{"compound": "monoclinic ordered Mg0.25Hg0.75S", "space_group": "Pm", "method": "PBEsol", "volume per atom [Å³ per atom]": 24.7}
{"compound": "LiAlS2", "space_group": "P3m1", "method": "PBEsol", "lowest zone-center optical phonon frequency (negative if imaginary) [cm⁻¹]": 79.34, "mean clamped-ion dielectric constant": 4.550, "static refractive index n(0) averaged over directions": 2.133}
{"compound": "orthorhombic Al1 As1 Cd3 Ir3", "space_group": "Pmm2", "method": "SevenNet-0 (machine-learned potential)", "remark": "doubtful: it relaxed to a cell whose proportions differ from the given one's by over 8%", "lowest zone-center optical phonon frequency (negative if imaginary) [cm⁻¹]": 36.92}
{"compound": "hexagonal Ca1 Cd1 Pb1", "space_group": "P-62m", "method": "r2SCAN+D3(BJ)", "remark": "doubtful", "density of electronic states g(E) within roughly 0.2 eV on either side of the Fermi level [states/eV per atom]": 0.164}
{"compound": "monoclinic ordered PtNiGa1.5Al1.5", "space_group": "Pm", "method": "RPBE", "volume per atom [Å³ per atom]": 15.8}
{"compound": "K2BiNbO6", "space_group": "Fm-3m", "system": "on the lattice of K2TaNbO6", "method": "HSE06@PBE", "theoretical band-gap energy [eV]": 2.62}
{"compound": "rhombohedral Co1 F12 Ni3 Rb4", "space_group": "R-3m", "method": "PBE+U", "volume per atom [Å³ per atom]": 15.2}
{"compound": "HfSiC2", "space_group": "Pm", "system": "on the lattice of TiSiC2", "method": "PBE", "average distance from each atom to its closest neighbor [angstrom]": 1.926, "⟨d⟩ from the Hf site to its 4 NNs [angstrom]": 2.176}
{"compound": "tetragonal Mg1 O2 Pb1", "space_group": "P4mm", "method": "revPBE+D3(BJ)", "CBM effective mass [m0]": 0.56}
{"compound": "FeSi-type RuSi", "space_group": "P213", "method": "HSE06", "theoretical direct gap Eg,dir [eV]": 0.862, "experimental value": "band gap = 0.26 eV (electrical transport)"}
{"compound": "monoclinic C3 Ge1 Si4", "space_group": "Cm", "system": "under +1.2% shear between [100] and [010]", "method": "PBE", "average distance from each atom to its closest neighbor [angstrom]": 1.970, "minimum first-shell coordination distance d_min of Ge [angstrom]": 2.247, "first-shell Ge bond distance (max.) [angstrom]": 2.264}
{"compound": "AgLiCl2", "space_group": "R-3m", "system": "+1% uniaxial strain along [0001], other dimensions held", "method": "MACE-MPA-0+D3(BJ) (machine-learned potential)", "lowest zone-center optical phonon frequency (negative if imaginary) [cm⁻¹]": 68.70}
{"compound": "orthorhombic ordered In0.5Ga0.5Se", "space_group": "I222", "method": "PET-MAD-S 1.6 (machine-learned potential)", "lowest zone-center optical phonon frequency (negative if imaginary) [cm⁻¹]": -48.58}
{"compound": "rhombohedral Ag2 Ni1 Ru1", "space_group": "R3m", "method": "MACE-MPA-0 (machine-learned potential)", "elastic tensor component C44 [GPa]": 31.32, "Hill-averaged Poisson ratio": 0.339, "longitudinal sound velocity vl (polycrystalline) [km s⁻¹]": 4.357, "isotropic aggregate VS [km s⁻¹]": 2.151, "θD from elastic constants [K]": 290.6}
{"compound": "orthorhombic Ba1 O6 Pb1 Sn2", "space_group": "Amm2", "method": "PBEsol", "CBM effective mass [m0]": 0.23}
{"compound": "cubic C2 In1 Mg1 Mn6", "space_group": "Fm-3m", "system": "AFM stacking of FM (111) layers", "method": "PBEsol", "volume per atom [Å³ per atom]": 11.5}
{"compound": "ZnTe", "space_group": "F-43m", "system": "-1% biaxial strain in the (110) plane", "method": "PBE0@PBE", "theoretical band-gap energy [eV]": 2.62, "experimental value": "unstrained ZnTe (F-43m): band gap = 2.26 eV (298 K)"}
{"compound": "tetragonal N4 Si2 Zr1", "space_group": "I-42d", "method": "PBEsol", "remark": "doubtful: it includes the strain energy of another functional's geometry", "formation energy [eV atom⁻¹]": -1.44}
{"compound": "tetragonal Li1 Na1 Se1", "space_group": "P4/nmm", "method": "PBEsol", "elastic tensor component C13 [GPa]": 17.26, "elastic tensor component C33 [GPa]": 55.52, "elastic tensor component C44 [GPa]": 19.43, "Hill-averaged Poisson ratio": 0.239, "longitudinal sound velocity vl (polycrystalline) [km s⁻¹]": 4.447, "isotropic aggregate VS [km s⁻¹]": 2.605}
{"compound": "orthorhombic N5 Ta3", "space_group": "Cmcm", "system": "(001)-plane biaxial strain: -2%", "method": "PBEsol", "unit cell dimension a [angstrom]": 3.806, "b lattice parameter [angstrom]": 10.02, "unit-cell edge length c [angstrom]": 10.41, "ρ_calc [g/cm3]": 10.25, "average distance from each atom to its closest neighbor [angstrom]": 1.972, "minimum first-shell coordination distance d_min of N [angstrom]": 1.931, "experimental value": "N5 Ta3 (Cmcm): a = 3.893, b = 10.264, c = 10.264 Å (diffraction, on the paper's own axes); unstrained N5 Ta3 (Cmcm): density = 9.85 g/cm³"}
{"compound": "CrB-type HfAl", "method": "PBE", "volume per atom [Å³ per atom]": 19.0}
{"compound": "cubic Au1 Rb1", "space_group": "Pm-3m", "system": "(001)-plane biaxial strain: -3%", "method": "PBEsol", "volume per atom [Å³ per atom]": 31.7, "experimental value": "unstrained Au1 Rb1 (Pm-3m): volume = 34.64 Å³/atom (diffraction)"}
{"compound": "rhombohedral ordered Cd0.5Zn0.5GeO3", "space_group": "R3", "method": "SevenNet-l3i5 (machine-learned potential)", "Hill-averaged shear modulus GH [GPa]": 41.30, "Young's modulus (Voigt–Reuss–Hill average) [GPa]": 110.1, "elastic tensor component C11 [GPa]": 267.8, "elastic tensor component C12 [GPa]": 121.2, "elastic tensor component C13 [GPa]": 45.13, "elastic tensor component C33 [GPa]": 129.6}
{"compound": "tetragonal O2 Si1", "space_group": "I41/amd", "method": "PBE0", "theoretical band-gap energy [eV]": 8.91, "experimental value": "O2 Si1 (P3221): optical gap = 9.65 eV (low-loss EELS onset)"}
{"compound": "In8Te2Se5S", "system": "sheet, +1.5% uniaxial strain in its plane, at right angles to a shortest lattice vector", "method": "PBEsol", "unit cell dimension a [angstrom]": 4.042, "b lattice parameter [angstrom]": 14.21, "average distance from each atom to its closest neighbor [angstrom]": 2.651, "thickness t measured between outermost atomic centres [angstrom]": 5.650, "minimum first-shell coordination distance d_min of S [angstrom]": 2.535, "first-shell S bond distance (max.) [angstrom]": 2.553}
{"compound": "tetragonal O6 Pb2 Sn1 Ti1", "space_group": "P4/mmm", "method": "PBE", "theoretical band-gap energy [eV]": 1.84}
{"compound": "rhombohedral Mo2 Nb2 O11", "space_group": "R-3m", "method": "SevenNet-l3i5+D3(BJ) (machine-learned potential)", "volume per atom [Å³ per atom]": 16.0}
{"compound": "Y4N3F3", "space_group": "P2/m", "method": "SevenNet-0 (machine-learned potential)", "volume per atom [Å³ per atom]": 15.0}
{"compound": "Hf3ZrO8", "space_group": "P-4m2", "system": "+1.2% biaxial strain in the (001) plane", "method": "PET-OMAD-S (machine-learned potential)", "volume per atom [Å³ per atom]": 11.1}
{"compound": "monoclinic ordered SnSe1.25S0.75", "space_group": "Cm", "system": "+2% (010) biaxial strain, out-of-plane dimension fixed", "method": "r2SCAN", "strain energy [meV per atom]": 5.578, "average in-plane stress (tensile positive) [GPa]": 1.753}
{"compound": "rock-salt BaO", "space_group": "Fm-3m", "system": "at 4 GPa", "method": "revTPSS", "theoretical band-gap energy [eV]": 1.82, "experimental value": "BaO (Fm-3m) at ambient pressure: band gap = 3.9 eV"}
{"compound": "trigonal ordered In0.5Ga0.5N", "space_group": "P3m1", "method": "PBE", "θD from elastic constants [K]": 456.8}